Computed values

compound & space group & case & expt. & theory & remark & result \\
\hline
ZrS₃ & P2₁/m, monoclinic & - & - & r2SCAN+D4 & - & highest Γ-point phonon frequency including LO-TO splitting 541 cm-1 \\
half-Heusler LuPtBi & F-43m & - & - & r2SCANh & - & E_form -1.18 eV/atom \\
CsTbCdSe₃ & Cmcm, orthorhombic & geometry: r2SCAN-rVV10 & band gap = 2.67 eV (single crystal, (010) face) & r2SCAN+rVV10 with independent particles and HSE06's gap, where absorption reaches 1 per μm & 4f levels left out & computed optical band gap 3.18 eV \\
chalcopyrite CdGeP₂ & - & - & volume = 22.15 Å³/atom (diffraction) & HSE06+D3 & - & atomic volume 21.6 Å³ per atom \\
Na6Si3OS8 & P21/c & - & - & optB88-vdW & - & E_form -1.30 eV/atom \\
δ-WC & - & - & shear modulus = 270 GPa (298 K), Young's modulus = 720 GPa (298 K), Poisson's ratio = 0.22 (298 K), C11 = 720 GPa (single crystal, ultrasonic pulse-echo), C12 = 254 GPa (single crystal), C13 = 267 GPa (single crystal) & LAK & - & shear modulus (isotropic average) 301 GPa; isotropic Young's modulus 720 GPa; effective isotropic Poisson ratio 0.196; second-order elastic constant C11 741 GPa; second-order elastic constant C12 230 GPa; second-order elastic constant C13 157 GPa \\
CrCl₂ & Pnnm, orthorhombic & - & ordered moment = 3.86 μB (distorted rutile, for Cr) & LAK & - & μ_spin(Cr) 3.44 μ_B \\
LuNiSi₃ & Cmmm, orthorhombic & - & - & LAK & - & atomic volume 15.9 Å³ per atom \\
AlB2-type UB₂ & - & - & - & RPBE & - & net spin moment 0.00 μ_B/atom \\
rock-salt SrO & Fm3̄m, cubic & - & highest zone-centre phonon = 224 cm⁻¹ & optB86b-vdW & without LO-TO splitting & highest phonon wavenumber at q = 0 (without LO–TO splitting) 211 cm-1 \\
zinc-blende AlAs & F-43m & - & volume = 22.67 Å³/atom (diffraction) & r2SCANh & - & atomic volume 22.8 Å³ per atom \\
A15 Nb₃Ge & - & - & a = 5.168 Å (cubic, X-ray diffraction) & B3LYP & - & cell parameter a 5.188 Å \\
α-Co & P6₃/mmc, hexagonal & - & volume = 11.08 Å³/atom (diffraction) & r2SCANh & - & atomic volume 10.6 Å³ per atom \\
stibnite-type Bi₂S₃ & - & - & a = 11.269, b = 3.972, c = 11.129 Å (diffraction, on the paper's own axes) & HSE06 & - & cell parameter a 11.729 Å; lattice parameter b 3.978 Å; lattice parameter c 11.175 Å \\
CsCl-type TlI & Pm-3m & - & a = 4.19 Å (cubic B2 (CsCl type)) & LDA & - & cell parameter a 4.063 Å \\
TaCl3 & C2/m & - & TaCl3 (Fd-3m): volume = 41.17 Å³/atom (diffraction) & LAK & - & atomic volume 24.1 Å³ per atom \\